| formula | symmetry | case | theory | remark | result | observed |
|---|---|---|---|---|---|---|
| LiOH·H2O | C2221, no. 20 | - | r²SCAN+rVV10 | - | magnetization M 0.00 Bohr magnetons per atom | - |
| calcium magnesium oxide (CaMg4O5) | C2/m, no. 12 | - | r²SCAN | - | formation enthalpy -2.95 eV/atom | - |
| magnesium mercury technetium selenide (Mg8Hg23TcSe32) | P-42m, no. 111 | - | r²SCAN+rVV10 | the magnetic order is undecided | site magnetic moment (max.) 3.27 μB; spontaneous magnetization 0.00 T; absolute value of the spin polarization at E_F 0.00 %; energy advantage of parallel spin alignment over the best alternative arrangement -3 meV per magnetic atom | - |
| copper titanium oxide (Cu2Ti5O11) | P-1, no. 2 | - | r²SCANh | - | average volume per atom 12.8 Å³ per atom | - |
| PrRhSi | P4/nmm | (001) surface | r²SCAN | - | surface energy 0.50 J m-2 | - |
| Ti2GeF12 | R-3, no. 148 | without spin polarization | r²SCAN+U+rVV10 | - | average volume per atom 12.1 Å³ per atom | - |
| YMnBi2 intermetallic | P4/nmm, no. 129 | pH: 7 | a Pourbaix diagram (r²SCAN, with tabulated energies of ions and oxides) | - | Gibbs free energy relative to the stable Pourbaix phases at 1.23 V and pH 7 4.54 eV/atom; mole fraction of constituent elements other than O and H leached or evolved as gas at 1.23 V, pH 7 25 %; V(O-containing solid products)/V(parent) at pH 7, E = 1.23 V 1.0 | - |
| OsTeSe | P213, no. 198 | (211) face | r²SCAN | may be polar | surface energy 1.27 J m-2 | - |
| strontium tin arsenide (SrSn5As4) | P2/m, no. 10 | (102) face | r²SCAN | - | surface energy 0.33 J m-2 | - |
| Li6Cd2ZnSi3Se12 | Pmn21, no. 31 | - | r²SCAN+rVV10 | - | compression modulus 40 GPa | - |
| Mg4MnGe3O12 | R-3 | (10-11) surface | r²SCAN+U | - | surface energy 1.41 J m-2 | - |
| Mg3SiTe | R-3m, no. 166 | - | an optimally tuned hybrid (PBE-based) | - | tuned short-range Hartree–Fock exchange fraction 19.8 %; spread Ω of the Wannier function used in the optimal tuning 4.20 Å² | - |
| Li3SbSe4 | Pna21, no. 33 | (100) face | r²SCAN+rVV10 | - | surface energy 0.33 J m-2 | - |
| LiSiB6 | Imma, no. 74 | - | HSE | - | theoretical VBM–CBM gap 2.14 eV | - |
| Ba2Ti3TaAs4O2 | Cmmm, no. 65 | - | r²SCAN | - | modulus of rigidity 44 GPa; Young's modulus of elasticity 111 GPa | - |
| Zn2PCl | P41212, no. 92 | - | HSE | - | theoretical E_g (direct) 3.08 eV; ρ 3.35 g/cm3; decomposition energy (negative if stable) 15 meV atom⁻¹ | - |
| CuZn3Al2 intermetallic | P63/mmc, no. 194 | - | r²SCAN+rVV10 | - | magnetization M 0.00 Bohr magnetons per atom | - |
| TeO3 | R-3c | - | derived from a search for surface states (r²SCAN+rVV10) | may differ on a face or cut of like energy | bulk bandgap retention at the surface with a semilocal functional 34 % | - |
| TaC | P63/mmc | - | r²SCAN | - | modulus of rigidity 228 GPa; Young's modulus of elasticity 559 GPa | TaC (Fm-3m): shear modulus = 216 GPa (room-temperature experiment of Brown et al. 1966), Young's modulus = 560 GPa |
| NiCo3As4HTe4 | P1, no. 1 | without spin polarization | r²SCAN | - | formation enthalpy -0.12 eV/atom | - |
| V2OF8 | C2/c, no. 15 | - | r²SCAN+U+rVV10 | - | magnetization M 0.00 Bohr magnetons per atom | - |
| osmium iridium aluminum silicide (Os3IrAl5Si) | P4mm, no. 99 | - | r²SCAN | the magnetic order is undecided | magnetization M 0.01 Bohr magnetons per atom | - |
| rubidium copper zirconium sulfide (RbCuZrS3) | P21/m, no. 11 | (001) face | r²SCAN | - | valence band maximum below the vacuum level 1.44 eV | - |
| Si25C23 | P3m1, no. 156 | - | r²SCAN | - | r2SCAN-calculated ε_inf 7.08 | - |